{"formula": "In3AlP4", "sg": "P-43m", "xc": "HSE06 hybrid DFT", "computed least direct gap [eV]": 2.07, "experiment": "In3AlP4 (alloy, P63mc): band gap 2.05 eV (nanostructure, 300 K, cathodoluminescence)"}
{"formula": "tetragonal CsBa3(CN2)(N3)F4", "sg": "P-421m", "xc": "HSE06 hybrid DFT", "computed least direct gap [eV]": 4.08}